DFT results

Na7H5O [Cmcm] | HSE06 | theoretical Eg (direct): 3.82 eV | theoretical electronic band gap Eg with SOC included: 3.82 eV
C14H16N2S4 [C2/c] | r2SCAN+rVV10 | theoretical Eg (direct): 3.50 eV
gallium(III) sulfide (Ga2S3) [P2_1/c] | HSE06 | theoretical Eg (direct): 3.49 eV | theoretical electronic band gap Eg with SOC included: 3.49 eV; vs experiment: Ga2S3 (Cc): band gap 3.2 eV
SnTa2O6 [C2/m] | HSE06 | theoretical Eg (direct): 3.77 eV | theoretical electronic band gap Eg with SOC included: 3.22 eV | theoretical minimum direct band gap with spin-orbit coupling: 3.71 eV
C12H20O5 [C2] | HSE06 | theoretical Eg (direct): 5.84 eV | theoretical electronic band gap Eg with SOC included: 5.82 eV
MgSn2Te3 [Fddd] | HSE06 | theoretical Eg (direct): 0.84 eV | theoretical electronic band gap Eg with SOC included: 0.64 eV | theoretical minimum direct band gap with spin-orbit coupling: 0.78 eV
Rb2BeGeO4 [Fddd] | HSE06 | theoretical Eg (direct): 5.41 eV | theoretical electronic band gap Eg with SOC included: 5.41 eV
Cd4TeSe2S [I-42m] | GW (G0W0 from r2SCAN) | theoretical Eg (direct): 1.77 eV | QP renormalization factor Z_VBM: 0.77 | quasi-particle pole strength at the conduction band bottom: 0.80 | theoretical electronic band gap Eg with SOC included: 1.65 eV | theoretical minimum direct band gap with spin-orbit coupling: 1.65 eV
Rb3TbY2S6 [C2/m] | HSE06 (remark: 4f levels left out) | theoretical Eg (direct): 3.63 eV
BaMg2ZnSe4 [Cmcm] | HSE06 | theoretical Eg (direct): 2.95 eV | theoretical electronic band gap Eg with SOC included: 2.60 eV
thortveitite-type magnesium pyroarsenate | GW (G0W0 from r2SCAN) | theoretical Eg (direct): 6.87 eV | QP renormalization factor Z_VBM: 0.79 | quasi-particle pole strength at the conduction band bottom: 0.85 | theoretical electronic band gap Eg with SOC included: 6.87 eV | theoretical minimum direct band gap with spin-orbit coupling: 6.87 eV
CrTi2O5 [P-1] | HSE06 | theoretical Eg (direct): 1.62 eV
NaIn2UBr6 [R3] | r2SCAN+U | theoretical Eg (direct): 2.32 eV | theoretical electronic band gap Eg with SOC included: 2.08 eV
Cs2NaMg2H7 [I4/mmm] | HSE06 | theoretical Eg (direct): 4.05 eV | theoretical electronic band gap Eg with SOC included: 4.04 eV
C11H15FN2O5 [C2] | HSE06 | theoretical Eg (direct): 4.34 eV | theoretical electronic band gap Eg with SOC included: 4.32 eV
K2BaNpF8 [I-4m2] | r2SCAN+U | theoretical Eg (direct): 2.64 eV | theoretical electronic band gap Eg with SOC included: 2.41 eV
Rb5Te2Cl2 [Cmce] | r2SCAN+rVV10 | theoretical Eg (direct): 1.44 eV | theoretical electronic band gap Eg with SOC included: 0.69 eV
C8H5MnO3 [P2_1/c] | HSE06 | theoretical Eg (direct): 5.20 eV | theoretical electronic band gap Eg with SOC included: 5.20 eV
Ba3GaAs3 [Pnma] | HSE06 | theoretical Eg (direct): 0.86 eV | theoretical electronic band gap Eg with SOC included: 0.80 eV
Na2BiAtO6 [P21/c] | HSE06 | theoretical Eg (direct): 1.73 eV | theoretical electronic band gap Eg with SOC included: 0.74 eV | theoretical minimum direct band gap with spin-orbit coupling: 1.50 eV
TiPtSi [F-43m] | HSE06 | theoretical Eg (direct): 2.65 eV | theoretical electronic band gap Eg with SOC included: 1.55 eV | theoretical minimum direct band gap with spin-orbit coupling: 2.59 eV
Ti(SeO3)2 [P2_1/c] | HSE06 | theoretical Eg (direct): 4.03 eV | theoretical electronic band gap Eg with SOC included: 4.01 eV
RaLaFeO4 [I4mm] | r2SCAN+U | theoretical Eg (direct): 2.59 eV | theoretical electronic band gap Eg with SOC included: 2.57 eV
Sr2CaTi3O9 [P4/mmm] | r²SCAN | theoretical Eg (direct): 2.68 eV
HgInS [C2/m] | HSE06 | theoretical Eg (direct): 1.80 eV | theoretical electronic band gap Eg with SOC included: 1.10 eV | theoretical minimum direct band gap with spin-orbit coupling: 1.70 eV
C12H12Ag2N8Zn [P-42_1c] | HSE06 | theoretical Eg (direct): 4.99 eV | theoretical electronic band gap Eg with SOC included: 4.94 eV
KSr2F6 [Immm] | HSE06 | theoretical Eg (direct): 3.04 eV
Ni(C2H8N2)(C2O4) [C2/m] | r2SCAN+rVV10 | theoretical Eg (direct): 2.44 eV
HgMnGa4Se8 [C2] | HSE06 | theoretical Eg (direct): 2.16 eV | theoretical electronic band gap Eg with SOC included: 2.06 eV
neodymium gallate (NdGaO3) [Pnma] | HSE06 (remark: 4f levels left out) | theoretical Eg (direct): 5.67 eV; vs experiment: smallest direct gap 6.29 eV (generalized ellipsometry)
NaCrVO5 [C2/c] | HSE06 | theoretical Eg (direct): 1.68 eV
Au3NbTe2Se2 [Cmm2] | r2SCAN+rVV10 | theoretical Eg (direct): 1.39 eV | theoretical electronic band gap Eg with SOC included: 0.96 eV